Simulation summary

Task: estimate the EAM (force field) result for PtCuNi in F-43m (remark: without LO-TO splitting).
Answer: top optical phonon 258 cm-1

Q: What does DFT-LDA give for YAg<sub>3</sub>B in Pm-3m (cell parameters taken from YRh<sub>3</sub>B)?
A: The density of states within about 0.2 eV of the Fermi level is 0.377 states/eV per atom.

Task: estimate the DFT (PBEsol) result for LuVIn in Fmm2.
Answer: longest distance from Lu to its first shell of neighbours 3.594 Å

Task: estimate the DFT (PBEsol) result for PtNi<sub>3</sub>Al<sub>4</sub> in Pm.
Answer: volume 12.6 Å³/atom

When NiAs (P63/mmc) at ambient pressure is measured, the volume is 14.07 Å³/atom (diffraction).
Q: What does DFT (PBE) give for nickeline (nickel arsenide) in P6<sub>3</sub>/mmc (pressure: 5 GPa)?
A: The volume is 14.0 Å³/atom.

Measurements on RbI (Fm-3m) find a volume of 49.21 Å³/atom (diffraction).
Q: What does DFT-LDA give for rock-salt RbI in Fm-3m?
A: The volume is 44.8 Å³/atom.

Task: estimate the WC result for Al<sub>2</sub>SbAs in R3m ((0001)-plane biaxial strain: -2.4%, cell clamped out of plane).
Answer: calculated smallest direct gap 0.444 eV

Q: What does HSE06@PBE give for ZnSiCl<sub>6</sub> in R-3?
A: The calculated band gap is 3.39 eV.

Task: estimate the PBE0@PBE result for InGa<sub>3</sub>Se<sub>4</sub> in P3m1.
Answer: calculated smallest direct gap 1.975 eV

Q: What does DFT (PBEsol) give for La<sub>6</sub>AgIn in P-6m2 (cell parameters taken from Eu<sub>6</sub>AgIn) (remark: doubtful)?
A: The density of states within about 0.2 eV of the Fermi level is 1.281 states/eV per atom.

As measured, NaBr (NaCl structure, Fm-3m) has a band gap of 7.5 eV (approximate value).
Q: What does PBE0 give for sodium bromide in P6<sub>3</sub>/mmc (initial structure: wurtzite)?
A: The calculated band gap is 5.85 eV.

Q: What does DFT (PBEsol) give for Rb2Se3 in Cmc21?
A: The mean electron mass is 0.50 m_e.